Simulation summary

| Crystal | Symmetry | System | lab value | Theory | Remark | Result |
|---|---|---|---|---|---|---|
| monoclinic Ba₃Sr₃P₄O₁₆ | No. 12 | O-site Cl (ClO) (site 1 of 6), 1 of 16 replaced | - | HSE06@PBE | - | calculated gap between the highest occupied and lowest unoccupied levels 2.392 eV; total spin moment per cell 1 μ_B; maximum spin magnetic moment on a single atom 0.259 μ_B |
| tetragonal Sr₂CuO₂I₂ | No. 139 | free-standing 2D crystal, 2 layers thick | - | PBE+D3(BJ) | doubtful | density of states within about 0.2 eV of the Fermi energy 0.147 states/eV per atom |
| tetragonal HfZrSe₄ | No. 119 | neutral Hf-site vacancy (VHf), 30-atom cell, chemical potentials of the pure elements | - | DFT-PBE | - | E_form 5.55 eV |
| orthorhombic TiSnS₄ | No. 74 | (110) slab, 5.0 Å thick layer | - | PET-OMAD-S (machine-learned potential) | - | surface energy σ 0.35 J m⁻² |
| monoclinic Fe₃NiSbAs₇ | No. 6 | - | - | DFT-PBE | - | density of states within about 0.4 eV of the Fermi energy 0.387 states/eV per atom; spin polarization near EF 13.60 %; maximum spin magnetic moment on a single atom 0.581 μ_B; ΔE_mix vs. P2/m Fe₃NiSb₈ and P2/m Fe₃NiAs₈ 27.96 meV/atom |
| rhombohedral CaCl₂ | No. 166 | - | CaCl2 (Pnnm): band gap = 10.5 eV (single crystal, XPS and quantum yield) | DFT (LDA) | - | calculated band gap 4.92 eV |
| hexagonal perovskite RbNiCl₃ | - | - | ordered moment = 1.3 μB (for Ni, at a low temperature, by neutron scattering) | DFT-HSE06 | - | maximum spin magnetic moment on a single atom 1.645 μ_B |
| tetragonal NbAs | No. 109 | (100) slab, 6.9 Å thick layer | - | DFT-PBE | - | electron work function 4.65 eV |
| tetragonal EuSrO₂ | No. 123 | (110) slab, 10.3 Å thick layer | - | DFT-r2SCAN | - | magnetic moment 1.75 μB per atom |
| tetragonal CdZnS₂ | No. 115 | Cd-site In (InCd), (001)-oriented, in-plane biaxial strain of -1.5%, 1 of 8 sites doped | - | DFT-PBE | - | lattice parameter a 3.939 Å; lattice parameter c 5.911 Å; ⟨d⟩ from the doped site to its 4 NNs 2.570 Å; atomic volume change ΔΩ/Ω0 0.973 % |
| orthorhombic PbBr₂ | No. 64 | free-standing 2D crystal, 2 layers thick | - | rev-vdW-DF2 | - | electron affinity (EA) 4.47 eV |
| tetragonal CoNiAl₂ | No. 123 | Co-site Zn (ZnCo), 1 of 8 replaced | - | WC | - | density of states within about 0.4 eV of the Fermi energy 0.486 states/eV per atom; spin polarization near EF 0.03 %; total spin moment per cell 2.292 μ_B; maximum spin magnetic moment on a single atom 0.477 μ_B |
| monoclinic Sb₄Se₃Te₃ | No. 12 | free-standing 2D crystal, 1 layer thick | bulk Sb2Se1.5Te1.5 (alloy): optical gap = 0.09 eV (optical properties) | PBE+D3 | - | calculated band gap 0.55 eV |
| cubic Cs₂GeCl₆ | No. 225 | neutral Ge-site vacancy (VGe), 36-atom cell, chemical potentials of the pure elements | - | SevenNet-l3i5 (machine-learned potential) | - | E_form 6.63 eV |
| CrAs | - | (010)-oriented slab, around 7 Å in thickness | - | DFT (LDA) | - | magnetic moment 1.26 μB per atom |
| trigonal In₂O₃ | No. 152 | (0001) slab, 9.8 Å thick layer | bulk In2O3 (phase not stated): optical gap = 3.7 eV (direct) | AM05 | - | calculated band gap 0.50 eV |
| rhombohedral AlBAsSb | No. 160 | - | - | DFT-r2SCAN | - | lattice parameter a 3.870 Å; lattice parameter c 19.67 Å |
| orthorhombic Nb₂CN | No. 74 | neutral N-on-C antisite (NC) (site 2 of 2), 32-atom supercell | - | DFT-r2SCAN | - | average outward displacement of the defect's nearest neighbors 0.076 Å; displacement d_max of the most displaced host atom 0.085 Å |
| zincblende SiGe | - | (110) slab, 7.8 Å film with H-terminated surfaces | - | DFT-PBE | - | ionization potential 4.59 eV |
| monoclinic Al₄N₃P | No. 6 | at a (001) biaxial strain of +1.5%, indices referred to the ordered structure's axes | - | mBJ | - | calculated widest band gap in the vicinity of the Fermi level 1.477 eV; calculated gap between the highest occupied and lowest unoccupied levels 1.477 eV |
| beta-Ge3N4 | P63/m | - | - | PET-OMat-S+D3(BJ) (machine-learned potential) | - | single-crystal elastic constant C44 60.71 GPa |
| tetragonal SnGeO₄ | No. 113 | - | - | PBE0@PBE | - | calculated minimum direct band gap 3.521 eV |
| tetragonal InBi | No. 129 | - | - | RPBE | - | Fermi velocity averaged over the Fermi surface 6.312 10⁵ m/s |
| In2ClBr | Amm2 | sheet, 3 layers | - | GLLB-SC | - | directionally averaged hole effective mass (harmonic mean) 0.276 mₑ |